Calculated properties

Formula	Space group	Case	experiment	Method	Remark	Result
cubic LiCu2Si	Fm-3m	Fe-on-Cu substitution, sublattice concentration 1/16	-	r2SCAN+rVV10	-	substitution energy E_sub 0.35 eV
Ag3Cu4	Cm	(010) surface, 6.9 Å film	-	DFT-HSE06	-	work function Φ 4.08 eV
YAgSSe	R-3m	(10-11) surface, 11.2 Å film	-	MS1	-	valence band maximum below the vacuum level 5.28 eV
rhombohedral Os7Ru2As6	R3	-	-	SevenNet-0 (machine-learned potential)	-	cell volume per atom 16.2 Å^3/atom
monoclinic Ca2ZnNSb	P2_1/m	-	-	DFT-r2SCAN	-	electron band mass 0.66 mₑ
monoclinic ordered In0.25Ga0.75Se	Cm	nanosheet, number of layers: 1	-	r2SCAN+D4	doubtful	electron affinity χ 3.92 eV
orthorhombic Pb3SeTe2	Pmmn	(010) surface, film thickness 12.7 Å	-	DFT-PBEsol	-	electron affinity χ 3.65 eV
orthorhombic Ti3SiC	Pnma	-	-	PET-OMAD-S (machine-learned potential)	without LO-TO splitting	top zone-centre optical mode 637 cm^-1
CsGaBr4	Pnma	neutral Ga vacancy, 24-atom cell, from the pure elements	-	BEEF-vdW	doubtful: it includes the strain energy of another functional's geometry	E_form 4.87 eV
monoclinic Ca2CrNbO6	P2_1/c	(010) surface, film thickness 5.5 Å	-	DFT-HSE06	not the ground state	surface energy γ 1.25 J/m2
tetragonal FeZrAs2	P4/nmm	neutral Zr antisite on the Fe site, 32 atoms/cell	-	DFT-r2SCAN	-	D(E) averaged from about 0.4 eV below to about 0.4 eV above EF 0.581 states/eV per atom
monoclinic CoAgCu	C2/m	(100) surface, film thickness 11.9 Å	-	HSEsol	-	work function Φ 4.11 eV
rhombohedral platinum(IV) sulfide (PtS2)	R-3m	nanosheet, 3 monolayers	PtS2 (1T layered, P-3m1): band gap = 1.03 eV (few layers, film, 3.8 nm, 77 K, STS)	GW (G₀W₀@r2SCAN)	-	calculated energy band gap 2.01 eV
trigonal Hg2Zn4SeTe5	P3m1	neutral Zn antisite on the Hg site (next to 3 Se and 1 Te), 48-atom supercell, referenced to the pure elements	-	SevenNet-0 (machine-learned potential)	-	E_form -0.74 eV
ST12 germanium	-	Se on a lattice site (site 1 of 2), sublattice concentration 1/48	-	MACE-MPA-0 (machine-learned potential)	-	substitution energy E_sub -0.29 eV
tetragonal HfNb3Ag4Ge8	I4mm	-	-	DFT-HSE06	doubtful: it includes the strain energy of another functional's geometry	formation energy -0.21 eV atom⁻¹
tetragonal Ti12AgIn3	P4/mmm	neutral Ag antisite on the In site (site 2 of 2), 32-atom supercell, referenced to the pure elements	-	r2SCAN+D3(BJ)	-	E_form 1.12 eV
orthorhombic Ba5SrTa2N6	Amm2	-	-	SG4	doubtful	directional harmonic mean hole mass ⟨1/mh*⟩⁻¹ 1.492 mₑ
monoclinic La2AuP2O	C2/m	(110) surface, film thickness 8.0 Å	-	r2SCAN+D3(BJ)	-	valence band maximum below the vacuum level 3.04 eV
Mo2Pd3	I4/mmm	-	-	vdW-DF3-opt2	-	D(E) averaged from about 0.2 eV below to about 0.2 eV above EF 0.910 states/eV per atom
tetragonal La2Pt4GeSi3	P-4m2	neutral La antisite on the Pt site (site 1 of 3), 30 atoms/cell	-	optB88-vdW	-	D(E) averaged from about 0.4 eV below to about 0.4 eV above EF 0.446 states/eV per atom
Cu8In	I4/mmm	(100) surface, 7.8 Å film	-	DFT-HSE06	-	calculated energy band gap 0.00 eV
rhombohedral Bi2PoSe2	R3m	nanosheet, 2 monolayers	-	r2SCAN+D3(BJ)	-	directional harmonic mean hole mass ⟨1/mh*⟩⁻¹ 0.633 mₑ
hexagonal YScCSe	P6_3mc	-	-	DFT-PBEsol	-	c33 231.1 GPa; c44 82.47 GPa; ν_VRH 0.227; vL (polycrystal) 6.385 km/s; vt (polycrystal) 3.796 km/s; θD from elastic constants 479.8 K
tetragonal HfTiCu	I4mm	-	-	DFT-HSE06	-	D(E) averaged from about 0.2 eV below to about 0.2 eV above EF 0.399 states/eV per atom; mean carrier speed at the Fermi energy 4.091 10⁵ m/s
trigonal La3Rh2PtSn3	P31m	neutral Pt antisite on the Rh site, 27-atom supercell, referenced to the pure elements	-	BEEF-vdW	doubtful: it includes the strain energy of another functional's geometry	E_form -0.63 eV
MnPt3Ni8	P2/m	-	-	DFT-HSE06	-	D(E) averaged from about 0.4 eV below to about 0.4 eV above EF 0.316 states/eV per atom; electron spin polarization in an energy window around EF -40.76 %; maximum spin magnetic moment on a single atom 4.101 μ_B
trigonal MoPd2Au2	P-3m1	(10-10) surface, film thickness 9.7 Å	-	DFT-r2SCAN	-	calculated energy band gap 0.00 eV
Mg3Cd4S6Se	Cm	Bi substituting for S (site 2 of 6), 1 in 12	-	r2SCANh	-	calculated largest energy gap near the Fermi level 1.092 eV; calculated energy separation between the highest filled and lowest empty states 1.092 eV; net magnetic moment of the simulation cell (spin only) 1 μ_B; maximum spin magnetic moment on a single atom 0.344 μ_B
trigonal SrPb2Te3	P-3m1	(11-20) surface, film thickness 6.9 Å	-	sX-LDA	-	electron affinity χ 3.95 eV
trigonal La3Bi2S	P-3m1	(11-20) surface, film thickness 8.9 Å	-	DFT (LDA)	-	D(E) averaged from about 0.2 eV below to about 0.2 eV above EF 0.435 states/eV per atom
tetragonal HfCoGe	P4/nmm	Ga-on-Ge substitution, sublattice concentration 1/8	-	DFT-r2SCAN	-	cell length a 3.794 Å; c 6.350 Å; mean dopant–neighbour distance over the 4 closest atoms 2.411 Å; relative change in volume per atom 0.320 %